Q: What does DFT-PBEsol give for Ru₄Pd₂Ni₂Si₇Ge (space group Cm, no. 8)?
A: The cell volume per atom is 13.4 Å³/atom.

Q: What does DFT-HSE06 give for the neutral carbon interstitial in HfRh₂Zn (space group P4/mmm, no. 123) (32-atom simulation cell)?
A: The mean density of states in a window of roughly ±0.4 eV centred on EF is 0.222 states/eV per atom.

Task: estimate the DFT (LDA) result for neutral antisite phosphorus on the arsenic sublattice (site 2 of 3) in Ga₇P₃As₃Sb (space group Cm, no. 8) (42-atom supercell, referenced to the pure elements) (remark: doubtful: it includes the strain energy of another functional's geometry).
Answer: formation enthalpy -0.07 eV

Task: estimate the r²SCAN+SOC result for a (101) slab of Sc₃Au₂Cu (space group P4/mmm, no. 123) (slab thickness = 12.6 Å).
Answer: E_vac − EF 3.46 eV

Task: estimate the r²SCAN+rVV10 result for manganese replacing mercury in mercury monoxide (HgO) (space group P3₂21, no. 154) (substitution level 1/12).
Answer: unit-cell edge length a 3.482 angstrom, c-axis length 8.661 angstrom, avg. dopant–NN distance (2 neighbors) 1.939 angstrom and ΔV/V (per-atom volumes) -3.939 %

Q: What does DFT-HSE06 give for phosphorus replacing germanium in Sn₄GeSi₃ (space group Amm2, no. 38) (substitution level 1/4)?
A: The theoretical largest spacing between adjacent energy levels near the Fermi level is 0.256 eV and the theoretical HOMO-LUMO gap is 0.000 eV.

Q: What does TPSSh give for aluminum trihydride (AlH₃) (space group Cmcm, no. 63)?
A: The theoretical largest spacing between adjacent energy levels near the Fermi level is 4.448 eV and the theoretical HOMO-LUMO gap is 4.448 eV.
As measured, AlH3 (R-3c) has an optical gap of 3.72 eV (powder, UV-vis diffuse reflectance absorption edge).

Q: What does MS0 give for hafnium replacing zirconium in ZrTa₂AlC₂ (space group P6₃/mmc, no. 194) (substitution level 1/8) (remark: doubtful: it includes the strain energy of another functional's geometry)?
A: The substitution energy is -0.09 eV.

Task: estimate the DFT-r2SCAN result for a (100) slab of CrRu₂ (space group C2/m, no. 12) (slab thickness = 4.6 Å).
Answer: ⟨dNN⟩ 2.429 angstrom, film thickness (nucleus to nucleus) 3.294 angstrom and shortest interatomic contact 2.386 angstrom

Task: estimate the r²SCAN+D3(BJ) result for Sn4GeS4Se6 (space group Cm).
Answer: mean interlayer spacing ⟨d⟩ 6.137 angstrom

Q: What does DFT-r2SCAN give for Cu₄In₂SnBi (space group Pmm2, no. 25)?
A: The bulk modulus K is 85 GPa.

Task: estimate the PET-OMat-S (machine-learned potential) result for RbNaCuAs (space group Ama2, no. 40).
Answer: ω_max(Γ) of the simulation cell 270.1 cm⁻¹

Task: estimate the DFT (LDA) result for a (0001) slab of ilmenite zinc tin trioxide (slab thickness = 14.0 Å) (remark: doubtful: it includes the strain energy of another functional's geometry).
Answer: surface formation energy 0.61 J m⁻²

Task: estimate the PET-MAD-S 1.6 (machine-learned potential) result for cadmium replacing aluminum (site 2 of 3) in InGaAl₃P₅ (space group P1, no. 1) (substitution level 1/12).
Answer: substitution energy 1.49 eV

Task: estimate the r²SCAN+D3(BJ) result for a neutral S vacancy (site 7 of 10) in TiSn3NbS10 (space group P3m1) (45-atom cell).
Answer: mean density of states in a window of roughly ±0.4 eV centred on EF 0.196 states/eV per atom

Q: What does DFT-r2SCAN give for arsenic replacing selenium in BeZn₃Se₄ (space group P4̄3m, no. 215) (substitution level 1/16)?
A: The unit-cell edge length a is 5.538 angstrom, the avg. dopant–NN distance (4 neighbors) is 2.348 angstrom and the ΔV/V (per-atom volumes) is -0.122 %.